Nb5Ga13 (Cmmm): calculated and measured properties

Volume: calculated: PET-OMAD-S (machine-learned potential) 15.66 Å³/atom; DFT-r2SCAN 15.88 Å³/atom; DFT-PBE 16.28 Å³/atom | lab: 15.99 Å³/atom (diffraction)